With PBE0, we obtain for TaCl₃ (C2/m) a magnetic moment per atom of 0.00 μB/atom. Calculations on ilmenite TiNiO₃ (R3̄) with r2SCAN+U (remark: in its own antiferromagnetic order) yield a magnetic moment per atom of 0.00 μB/atom. When TiNiO3 (R-3) is measured, the saturation moment per atom is 0.446 μB (in a saturating field, 1.5 K, pulsed-field magnetisation). Calculations on TmNi2B2C (I4/mmm) with DFT (r2SCAN) (remark: 4f moments left out) yield a magnetic moment per atom of 0.00 μB/atom. Calculations on Mn₂SiO₄ (Pnma) with vdW-DF3-opt2 (remark: in its own antiferromagnetic order) yield a magnetic moment per atom of 0.00 μB/atom. With vdW-DF2, we obtain for Heusler AlTiCo₂ a magnetic moment per atom of 0.25 μB/atom. Experiment gives it a saturation moment per atom of 0.1875 μB (5 K, SQUID magnetometry). Calculations on monoclinic WO₂ with HSE06+D3 yield a magnetic moment per atom of 0.00 μB/atom. Calculations on L21 VRu₂Ge with AM05 (remark: in its own antiferromagnetic order) yield a magnetic moment per atom of 0.00 μB/atom. With BLYP, we obtain for rutile-type RuO₂ a magnetic moment per atom of 0.00 μB/atom.